First-principles data

rVV10 gives InGaS₃ (space group Cmc2₁) a highest zone-centre vibration of the computed cell of 360.3 cm⁻¹.

Experiment gives unstrained SiS2 (orthorhombic, Ibam) a density of 2.04 g/cm³. r2SCAN+D3(BJ) gives CdI2-type SiS₂ (+0.5% uniaxial strain along [11-20]) a lattice constant a of 3.274 Å, a lattice constant c of 5.835 Å, a density of 2.818 g/cm³, a mean distance to the nearest neighbour of 2.296 Å, a shortest distance from Si to its first shell of neighbours of 2.296 Å and a longest distance from Si to its first shell of neighbours of 2.304 Å.

GGA-PBEsol predicts that LaYCu₂Ge₂ (space group P-3m1) has a theoretical band gap of 0.00 eV.

GGA-PBEsol predicts that RbAgBr₂ (space group P4/nmm) has a lowest optical phonon at the zone centre (negative if imaginary) of 22.54 cm⁻¹, a mean electronic relative permittivity of 3.651, a long-wavelength refractive index (mean over directions) of 1.911 and a birefringence (extraordinary less ordinary index) of -0.084.

GFN1-xTB (tight binding) gives ordered Ge₀.₇₅Si₀.₂₅ (space group P3m1) (+1% biaxial strain in the (0001) plane) an energy relative to the unstrained cell of 2.234 meV/atom and a mean in-plane stress, positive in tension of 1.478 GPa.

r²SCAN predicts that TiNbGaC (space group P-3m1) has a lattice constant a of 3.099 Å, a lattice constant c of 13.51 Å, a density of 6.575 g/cm³ and a mean distance to the nearest neighbour of 2.312 Å.

GGA-PBEsol gives ordered SnSe₀.₅S₁.₅ (space group R-3m) (+2.4% biaxial strain in the (0001) plane) a volume of 24.9 Å³/atom.

BLYP gives Ba2ZrTiSe6 (space group Fm-3m) (remark: without LO-TO splitting) a highest zone-center phonon of 243 cm-1.

GGA-PBEsol gives GdPdSb (space group F-43m) a formation energy of -1.13 eV/atom.

PET-OMAD-S (machine-learned potential) predicts that HfSi₂GeO₈ (space group Cmm2) (at 1.5 GPa) has a volume of 9.3 Å³/atom.

MVS gives CsAcO₂ (space group P6₃/mmc) an electron effective mass of 0.56 m_e.

GGA-PBEsol gives ordered Sn₀.₂₅Si₀.₇₅ (space group R-3m) a lowest optical phonon at the zone centre (negative if imaginary) of 47.89 cm⁻¹.

PET-OMat-S (machine-learned potential) gives CaRh₃SnGe (space group P-6m2) a formation energy of -0.59 eV/atom.

r²SCAN predicts that In₄AsPSb₂ (space group Cm) (+2.4% shear strain between [010] and [100]) has an energy relative to the unstrained cell of 1.130 meV/atom and a shear stress of 0.486 GPa.

r²SCAN predicts that K₂AlInO₄ (space group P2/m) has a formation energy of -2.15 eV/atom.

PET-MAD-S 1.6+D3(BJ) (machine-learned potential) gives Ag3TaSe4 (space group P-43m) a lowest optical phonon at the zone centre (negative if imaginary) of 31.18 cm⁻¹, a mean lattice thermal conductivity at 300 K of 0.607 W/(m K) and a mean lattice thermal conductivity at 300 K with a single isotope of each element of 0.608 W/(m K).

HSE predicts that RbCa2O6At (space group R-3) (on the lattice of RbSr2O6At) has a theoretical band gap of 2.84 eV.

WC predicts that VPd₃ (space group Fmmm) has a theoretical band gap of 0.00 eV.

r²SCAN predicts that CaZnGa₆ (space group P4/mmm) has a volume of 18.6 Å³/atom.

r²SCAN predicts that In₄GaAs₄Sb (space group I-4m2) has a lattice constant a of 4.321 Å, a lattice constant c of 30.59 Å, a density of 5.525 g/cm³, a mean distance to the nearest neighbour of 2.624 Å, a shortest distance from Ga to its first shell of neighbours of 2.526 Å and a longest distance from Ga to its first shell of neighbours of 2.526 Å.

r²SCAN gives ordered Al₀.₅Ga₁.₅S₃ (space group P1) a density of 3.239 g/cm³, a mean distance to the nearest neighbour of 2.238 Å, a lattice constant a of 6.467 Å, a lattice constant b of 6.491 Å, a lattice constant c of 7.050 Å and a mean distance from Ga to its 4 nearest neighbours of 2.292 Å.

GGA-PBEsol predicts that BeCdO2 (space group I-42d) (at 12 GPa) has a volume of 9.6 Å³/atom.

Measurements on GeS (Pnma) find a volume of 20.54 Å³/atom (diffraction). PET-MAD-S 1.6 (machine-learned potential) gives GeS (space group P2₁3) a volume of 23.1 Å³/atom.

optB88-vdW gives MoN (space group P63/mmc) (+2.4% biaxial strain in the (10-10) plane) a density of states within about 0.2 eV of the Fermi level of 0.410 states/eV per atom.